When Tl2CuPdCl6 in P21/m is calculated with r²SCAN+rVV10, the volume per atom is 31.9 Å3/atom.

We ran hybrid DFT (HSE06) on orthorhombic H7 Mg2 Mn1 in Cmme, no. 67 and found that its calculated smallest direct gap is 3.87 eV.

When rhombohedral Bi1 K1 Te2 in R-3m, no. 166 is calculated with a calculation of effective masses (r²SCAN on HSE06's structure, without spin-orbit coupling), the average effective mass of holes is 1.38 m_0, the smallest principal effective mass of holes is 0.94 m_0, the hole effective mass in the heaviest direction is 19.5 m_0, the valence-band DOS effective mass is 8.58 m_0, the separation ΔE between the top valence band and the next lower band at the hole band edge is 0.48 eV and the minimum energy spacing between the highest and second-highest valence bands near the band edge is 0.09 eV.

When Ni7O8 in Fm-3m (transition: Néel) is calculated with r²SCAN linear response, Monte Carlo, the antiferromagnetic ordering temperature T_N from linear-response exchange parameters is 403 K.

We ran DFT (r2SCAN) on monoclinic Co1 K1 Mn2 S4 in P2/c, no. 13 and found that its volumetric mass density is 2.73 g/cc, its E_compound − E_competing phases is 81 meV/atom, its atomization energy per atom is 3.93 eV/atom and its density of states at the Fermi energy is 0.24 per eV per atom.

We ran r²SCAN+U+rVV10 on NaTiCl3 in Pnma and found that its calculated smallest direct gap is 1.55 eV.

When orthorhombic Ca1 Mg3 S4 in Pmn2_1, no. 31 is calculated with r²SCANh, the volume per atom is 24.4 Å3/atom.

We ran HSE06+D3 on tetragonal magnesium gallium selenide in I-4, no. 82 and found that its volume per atom is 24.2 Å3/atom.

When 2H-PbI2 in P-3m1 is calculated with vdW-DF-cx, the net magnetization is 0.00 μ_B/atom.

When trigonal Ba4 Cu3 O12 Re1 in P3m1, no. 156 is calculated with DFT (r2SCAN), the enthalpy of formation is -1.94 eV/atom.

When Ba2CoRuO6 in P63mc is calculated with r²SCAN+U, the volumetric mass density is 6.68 g/cc.

When rhombohedral C8 Ge2 Ta5 W5 in R3m, no. 160 is calculated with DFT (r2SCAN), the volumetric mass density is 14.43 g/cc, the E_compound − E_competing phases is 128 meV/atom, the atomization energy per atom is 7.68 eV/atom and the density of states at the Fermi energy is 0.29 per eV per atom.

We ran DFT (r2SCAN) on Lu3Cd in P63/mmc and found that its enthalpy of formation is -0.10 eV/atom.

We ran DFT (r2SCAN) on tetragonal Co1 Ir1 Si2 Th1 in P4/nmm, no. 129 (ISPIN = 1) and found that its K_0 is 180 GPa.

When hexagonal Al3 Ga1 Nb2 Zr3 in P6_3/mcm, no. 193 is calculated with DFT (PBEsol), the volume per atom is 18.1 Å3/atom.

We ran hybrid DFT (HSE06) on cubic zirconium nitride chloride in P2_13, no. 198 and found that its calculated VBM–CBM gap is 3.65 eV. Experiment gives ZrNCl (R-3m) a band gap of 3.0 eV.